monoclinic Zr6CN3 [C2] by HSE06 → formation energy from the elements -1.40 eV/atom
Co2PtNi [I4/mmm] by WC (remark: doubtful: it includes the strain energy of another functional's geometry) → formation energy from the elements -0.04 eV/atom
orthorhombic TaW5As6 [Amm2] by rVV10 (remark: doubtful: it includes the strain energy of another functional's geometry) → formation energy from the elements 0.27 eV/atom
monoclinic ordered MoS0.5SeTe0.5 [Cm] by r²SCAN+rVV10 (remark: doubtful: it includes the strain energy of another functional's geometry) → formation energy from the elements -0.69 eV/atom
cubic Sr2SnBiO6 [Fm-3m] by PBEsol → formation energy from the elements -2.00 eV/atom
AuCu3-type YTl3 by r²SCAN → formation energy from the elements -0.31 eV/atom
HfZr4Al [Amm2] by PET-OMAD-S (machine-learned potential) → formation energy from the elements -0.15 eV/atom
monoclinic NbWV2S5Te3 [Pm] by LDA (remark: doubtful) → formation energy from the elements -0.79 eV/atom
tetragonal CaNiSi3 [I4mm] by PBEsol → formation energy from the elements -0.57 eV/atom
orthorhombic Zr6NbRh5 [Immm] by HSE06 (remark: doubtful: it includes the strain energy of another functional's geometry) → formation energy from the elements -0.79 eV/atom
hexagonal SrPdGa [P-62m] by PBEsol → formation energy from the elements -0.60 eV/atom
monoclinic Co3Ge4 [C2/m] by HSE06 → formation energy from the elements 0.13 eV/atom
monoclinic Tl2Se5 [C2/m] by PET-OMat-S (machine-learned potential) → formation energy from the elements -0.17 eV/atom
trigonal Ti2CF2 [P-3m1] by mBEEF (remark: doubtful: it includes the strain energy of another functional's geometry) → formation energy from the elements -2.34 eV/atom
hexagonal Y3Rh2AuIn3 [P-62m] by r²SCAN+SOC (remark: doubtful: it includes the strain energy of another functional's geometry) → formation energy from the elements -0.84 eV/atom
monoclinic antimony selenide [P2_1/m] by SOGGA (remark: doubtful: it includes the strain energy of another functional's geometry) → formation energy from the elements -0.21 eV/atom [experiment: Sb2Se3 (Pnma): formation enthalpy = -128 kJ/mol (at 298.15 K, by direct synthesis calorimetry)]
monoclinic Sn4Si4CGe7 [Cm] by HSE06 → formation energy from the elements 0.22 eV/atom
orthorhombic Mg3Pd3Ga2 [Cmcm] by PBEsol → formation energy from the elements -0.57 eV/atom
monoclinic Cs2InBr3Cl2 [Cm] by SG4 → formation energy from the elements -1.47 eV/atom
Hf3ZrBi2P2 [P3m1] by r²SCAN → formation energy from the elements -0.97 eV/atom
orthorhombic ZrTaNbMoS8 [Pmm2] by r²SCAN+rVV10 → formation energy from the elements -1.28 eV/atom
tetragonal ordered La2Zn0.5Cd0.5As4 [I-42m] by r²SCAN → formation energy from the elements -1.08 eV/atom
tetragonal ordered TaW0.5Mo0.5 [P4/mmm] by WC (remark: doubtful: it includes the strain energy of another functional's geometry) → formation energy from the elements -0.15 eV/atom
triclinic ordered TlTa0.5Nb0.5OBr4 [P1] by r²SCAN+rVV10 (remark: doubtful: it includes the strain energy of another functional's geometry) → formation energy from the elements -1.63 eV/atom
rhombohedral ordered Sn0.4Ge0.6Se0.2Te0.8 [R3m] by r²SCAN+rVV10 (remark: doubtful: it includes the strain energy of another functional's geometry) → formation energy from the elements -0.17 eV/atom
hexagonal Ag3Ge [P6_3/mmc] by r²SCAN-L (remark: doubtful: it includes the strain energy of another functional's geometry) → formation energy from the elements 0.15 eV/atom
hexagonal Ag2V3S6Te [P-62m] by HSE06 (remark: doubtful: it includes the strain energy of another functional's geometry) → formation energy from the elements -0.82 eV/atom
tetragonal LaYSbO4I [I4/mmm] by SevenNet-l3i5 (machine-learned potential) → formation energy from the elements -2.56 eV/atom
tetragonal La5RuSe4 [I4/m] by HSE06 (remark: doubtful: it includes the strain energy of another functional's geometry) → formation energy from the elements -1.82 eV/atom
tetragonal FeCo4Ga5 [P4/mmm] by PBEsol → formation energy from the elements -0.30 eV/atom
orthorhombic Zr3MoW [Cmcm] by PBEsol (remark: doubtful: it relaxed to a cell whose proportions differ from the given one's by over 8%) → formation energy from the elements 0.11 eV/atom
tetragonal Hf3Zr2C2N3 [I4mm] by r²SCAN+SOC (remark: doubtful: it includes the strain energy of another functional's geometry) → formation energy from the elements -1.65 eV/atom